First-principles data

According to r²SCAN+D4, antifluorite Rb2O (space group Fm-3m) has a cell parameter a of 6.730 Å. Experimentally, it has a = 6.742 Å (cubic).
According to r²SCAN-L, Fe2P-type Pd$_2$Si has a cell parameter a of 6.501 Å and a lattice constant c of 3.543 Å. As measured, it has a = 6.528, c = 3.437 Å (Fe2P type (C22), Si-rich limit).
According to vdW-DF3-opt2, B20 PtAl (space group P213) has a cell parameter a of 4.891 Å. As measured, it has a = 4.866 Å (FeSi type).
According to SCAN, tetragonal TiPbO$_3$ (space group P4mm, No. 99) has a cell parameter a of 3.846 Å and a lattice constant c of 4.415 Å. Measurements on it find a = 3.9, c = 4.142 Å (tetragonal perovskite, 298 K, X-ray powder diffraction).
At the HSE06 level, gamma-CuBr (space group F-43m) shows a cell parameter a of 5.731 Å. In the lab, it shows a = 5.69 Å (γ, 298 K).
At the optB86b-vdW level, tetragonal AuLaSb$_2$ (space group P4/nmm, No. 129) shows a cell parameter a of 4.465 Å and a lattice constant c of 10.409 Å. Experimentally, it has a = 4.436, c = 10.432 Å (diffraction).
According to vdW-DF3-opt2, orthorhombic Rh$_2$Si (space group Pnma, No. 62) has a cell parameter a of 5.428 Å, a length of lattice vector b of 3.943 Å and a lattice constant c of 7.411 Å. In experiments on it, a = 5.41, b = 3.93, c = 7.38 Å (X-ray diffraction, on the paper's own axes).
According to optB88-vdW, KNb3O8 (space group Cmcm) has a cell parameter a of 3.816 Å, a length of lattice vector b of 21.288 Å and a lattice constant c of 8.974 Å. Measurements on it find a = 3.799, b = 21.16, c = 8.903 Å (diffraction, on the paper's own axes).
According to HSEsol, hexagonal close-packed Ru has a cell parameter a of 2.666 Å and a lattice constant c of 4.207 Å. When it is measured, a = 2.7, c = 4.28 Å (hcp, 298 K).
At the r2SCAN level, monoclinic Mo$_4$Y$_2$O$_{15}$ (space group P2$_1$/c, No. 14) shows a cell parameter a of 6.817 Å, a length of lattice vector b of 9.608 Å, a lattice constant c of 10.579 Å and a β of 105.32 degrees. When it is measured, a = 6.811, b = 9.583, c = 10.512 Å (monoclinic, single crystal, 293 K, single-crystal X-ray diffraction, on the paper's own axes).
At the LDA level, orthorhombic K$_2$SO$_4$ shows a cell parameter a of 7.254 Å, a length of lattice vector b of 5.588 Å and a lattice constant c of 9.778 Å. As measured, it has a = 5.77 Å (oP28, on the paper's own axes).
According to RPBE, orthorhombic Nb$_2$CaO$_6$ (space group Pbcn, No. 60) has a cell parameter a of 15.211 Å, a length of lattice vector b of 6.059 Å and a lattice constant c of 5.279 Å. When it is measured, a = 14.926, b = 5.752, c = 5.204 Å (diffraction, on the paper's own axes).
At the revPBE level, tetragonal Au$_2$Er (space group I4/mmm, No. 139) shows a cell parameter a of 3.746 Å and a lattice constant c of 9.070 Å. As measured, it has a = 3.662, c = 8.92 Å (diffraction).
At the PBE level, cubic Pt$_3$Tm (space group Pm$\bar{3}$m, No. 221) shows a cell parameter a of 4.089 Å. In the lab, it shows a = 4.042 Å (ordered Cu3Au type).
According to LDA, ZnS2 (space group Pa-3) has a cell parameter a of 5.828 Å. In experiments on it, a = 5.954 Å.
At the LAK level, chalcopyrite MgSiP$_2$ shows a cell parameter a of 5.703 Å and a lattice constant c of 10.342 Å. As measured, it has a = 5.72, c = 10.12 Å (chalcopyrite, 298 K).